DFT results

HSE run on MgTlP (R-3m, #166) finished: theoretical layer band gap = 1.71 eV
HSE run on InAsS3 (Pnma, #62), Fe_As center finished: transition level above valence band (+3/+1) = 0.01 eV, transition level below conduction band (+3/+1) = 1.65 eV, transition level above valence band (+1/0) = 0.26 eV, transition level below conduction band (+1/0) = 1.40 eV, transition level above valence band (0/-1) = 0.86 eV, transition level below conduction band (0/-1) = 0.80 eV
HSE run on β-Ga2O3, Al_Ga-Mg_Ga complex finished: binding energy (positive if they attract) (Al_Ga(0) + Mg_Ga(+1) → Al_Ga–Mg_Ga(+1)) = 0.17 eV, binding energy (positive if they attract) (Al_Ga(0) + Mg_Ga(0) → Al_Ga–Mg_Ga(0)) = 0.06 eV, binding energy (positive if they attract) (Al_Ga(0) + Mg_Ga(-1) → Al_Ga–Mg_Ga(-1)) = 0.02 eV
r²SCAN run on CaIr3Si7 (R-3c, #167), Ag in dilute solid solution (remark: it replaces Ir) finished: heat of solution at saturation = 0.94 eV, change of volume = 6.1 Å³ per solute atom
r2SCAN with HSE06 band edges run on Sc4In2O9 (P-3c1, #165), In_i center, in the growth that favours it most (remark: further charges may be stable) finished: formation energy with Fermi level in mid gap = 2.70 eV
HSE run on Ag2HgGeS4 (I-42m, #121), Al_Ge center (remark: further charges may be stable) finished: transition level above valence band (+1/-1) = 0.12 eV, transition level below conduction band (+1/-1) = 1.10 eV
r²SCAN run on Cu5Si(10-10) surface (P-62m, #189), CuSi termination above 2 Cu finished: work function = 4.58 eV
r2SCAN with HSE06 band edges run on kyanite-type Al2GeO5 (P-1), Al vacancy, site 2i at 0.04 0.32 0.3, in the growth that favours it most (remark: further charges may be stable) finished: formation energy with Fermi level in mid gap = 3.71 eV
r²SCAN run on fct FePt(100) surface, Fe termination above Pt and, on the other side, Pt termination above Fe finished: mean surface energy = 2.18 J/m², mean tensile surface stress averaged over directions = 0.3 N/m
r²SCAN run on orthorhombic perovskite CaIrO3(001) surface, 2 O termination above O finished: outer atoms move out from slab middle (O) = -0.06 Å
HSE run on alpha-quartz SiO2 (P3221), vacancy of O next to a vacancy of Si (remark: a lower state of v_O–v_Si(+2) may be missing; v_O–v_Si(+2) may not be converged) finished: binding energy (positive if they attract) (v_O(+2) + v_Si(0) → v_O–v_Si(+2)) = 3.62 eV
r²SCAN run on MnFeGe (P-3m1, #164), Sb in dilute solid solution (remark: it replaces Ge; with a chemical potential of -0.2 eV for the replaced atom) finished: heat of solution from its element = 0.59 eV
r2SCAN with HSE06 band edges run on cubic Lu2O3, Va_O center finished: emission width at 300 K (hole capture at charge +1) = 0.61 eV
r2SCAN+U run on MgNi2O4 (I41/a), neutral Mg vacancy, Mg-rich finished: change of net moment = -2 μB
HSE run on ZnAl2O4 spinel (Fd-3m, #227), Zn_i center (remark: further charges may be stable) finished: emission width at 300 K (hole capture at charge +1) = 0.78 eV
r2SCAN+rVV10 run on Li2PuI6 (P-31m) finished: layer electron affinity = 6.09 eV, layer thickness between outermost nuclei = 3.45 Å, layer spacing in the crystal = 6.87 Å, shortest contact between layers = 4.22 Å
r2SCAN with HSE06 band edges run on Zr5Ti7O24 (Pc), F on O's site, site 2a at 0.28 0.18 0.07, in the growth that favours it most (remark: further charges may be stable) finished: formation energy with Fermi level at valence band top (charge +1) = -3.67 eV
r2SCAN+rVV10 run on β-SnSe(131) surface, Sn termination above Se, from the bulk band edges finished: ionization energy = 4.57 eV; vs measured: SnSe (orthorhombic (GeS-type, Pnma)): ionisation energy 4.92 eV ((100) face, XPS secondary cut-off)
r2SCAN+rVV10 with HSE06 band edges run on Cu2MgSiTe4 (I-42m, #121), P_Si center finished: transition level above valence band (+1/0) = 0.66 eV, transition level below conduction band (+1/0) = 0.90 eV, transition level above valence band (0/-1) = 1.11 eV, transition level below conduction band (0/-1) = 0.45 eV
r2SCAN with HSE06 band edges run on InGa3O6 (Cm), interstitial Ga (remark: further charges may be stable; The perfect crystal gains by a distortion that a defect or a carrier set off in another calculation, so it is probably unstable at 0 K, and these numbers are for the undistorted form) finished: transition level above valence band (+3/+2) = 3.18 eV, transition level below conduction band (+3/+2) = 0.17 eV, transition level above valence band (+2/+1) = 3.27 eV, transition level below conduction band (+2/+1) = 0.08 eV, transition level above valence band (+1/0) = 3.33 eV, transition level below conduction band (+1/0) = 0.02 eV
HSE run on CaZrO3 (R-3c), (10-11) surface, ending in CaO over O, from the bulk band edges finished: electron affinity = 1.54 eV
r²SCAN run on Nb10Si7 (P-31m), (0001) surface, ending in half a plane of Nb2Si over 3 Si finished: outer atoms move out from slab middle (Nb) = -0.16 Å, outer atoms move out from slab middle (Si) = 0.15 Å
HSE run on BN, Ag migration by the interstitial mechanism, zinc-blende, charge 0, unpaired electrons: 1 (remark: this method missed its lab check) finished: migration barrier (in all three dimensions) = 2.79 eV
r2SCAN+rVV10 with HSE06 band edges run on Tl2SiS3 (P-1, #2), P_Si center finished: transition level above valence band (+1/-1) = 1.42 eV, transition level below conduction band (+1/-1) = 1.22 eV